DFT results

TlAg$_{3}$Te$_{2}$ (C2/m, monoclinic) / r2SCAN+rVV10 / computed energy gap: 0.60 eV
K$_{4}$Ca(CN$_{2}$)$_{3}$ (Im$\bar{3}$m, cubic) / HSE06 / net spin moment: 0.00 Bohr magnetons per atom
KIn$_{3}$S$_{4}$ (I422, tetragonal) / r2SCAN+rVV10 / net spin moment: 0.00 Bohr magnetons per atom
Pb$_{2}$Al$_{2}$O$_{5}$ (Ima2, orthorhombic) / r²SCAN / net spin moment: 0.00 Bohr magnetons per atom
LaPtAgPbSn (P4/nmm, tetragonal) / PBEsol / net spin moment: 0.00 Bohr magnetons per atom
Cu$_{2}$B$_{3}$N$_{3}$I$_{2}$ (P321, trigonal) / r2SCAN+rVV10 / atomic volume: 17.1 Å^3/atom
Pt$_{2}$CuZn (I4/mmm, tetragonal) / r²SCAN / atomic volume: 13.8 Å^3/atom
ATS-structured BPO$_{4}$ at a temperature of 400 K and a pressure of 2 bar, SF6 alone / our DFT code (PBE-D4) / diffusion barrier height: 0.309 RT
orthorhombic Sb$_{2}$Se$_{3}$ / HSE06 / computed direct band gap: 1.43 eV; vs expt.: smallest direct gap 1.17 eV (orthorhombic, 298 K)
LiAc$_{2}$Rh$_{3}$ (R$\bar{3}$m, rhombohedral), (10$\bar{1}$1) surface, another cut / r²SCAN / surface energy: 0.93 J/m2
Heusler Ni$_{2}$VAl / r²SCAN / net spin moment: 0.00 Bohr magnetons per atom
gallium-doped germanium grown at 700 °C with a dopant concentration of 10^19.7 cm⁻³ / VASP (PBEsol with hybrid band edges) / log10 of the hole concentration in cm⁻³: 19.70 / acceptor level above the valence band maximum: 0.00817 eV
Cs$_{3}$NO$_{4}$ (Pmmn, orthorhombic) / PBE / atomic volume: 21.4 Å^3/atom
Li$_{3}$OBr (Cmcm, orthorhombic) / r²SCAN / crystallographic density D$_{x}$: 2.81 g/cm³ / energy relative to competing phases: 75 meV atom⁻¹ / cohesive energy: 3.59 eV per atom
BaRh2B2 (Fddd) / r²SCAN / atomic volume: 16.0 Å^3/atom; vs expt.: BaRh2B2 (I4/mmm): volume 17.24 Å³/atom (diffraction)
sample of BAs with 10^19.6 Be and 10^18.6 S dopant atoms per cubic centimeter that was grown at 900 °C (anion share 0.5, hydrogen pressure 10^−1 bar) before annealing at 700 °C / our DFT code (r2SCAN) (remark: in holes, at the solubility limit; an upper limit) / base-10 logarithm of the doping limit per cm³: 0.0000
La3Pd4 (R-3) / r²SCAN / E$_{f}$: -0.86 eV per atom
TaOBr2 (C2/m) / HSE06+D3 / atomic volume: 21.9 Å^3/atom
ordered Hg$_{0.5}$Cd$_{0.25}$Zn$_{0.25}$S (Pm, monoclinic) / r2SCAN+rVV10 / atomic volume: 23.8 Å^3/atom
Ba$_{2}$IrPtGa$_{2}$ (P2$_{1}$, monoclinic) / r2SCAN+rVV10 / atomic volume: 26.2 Å^3/atom
YVSi (P4/nmm, tetragonal) / r²SCAN / net spin moment: 0.20 Bohr magnetons per atom
ordered Hg$_{0.5}$Zn$_{0.5}$O (P4$_{2}$/mmc, tetragonal) / r2SCAN+rVV10 / E$_{f}$: -0.91 eV per atom
BaLaRh$_{2}$Si$_{2}$ (Pmma, orthorhombic), (001) surface / r2SCAN+rVV10 (remark: perhaps lowered by a distortion) / surface energy: 0.65 J/m2
K2TeS2 (Cmc21) / r2SCAN+rVV10 / computed energy gap: 1.23 eV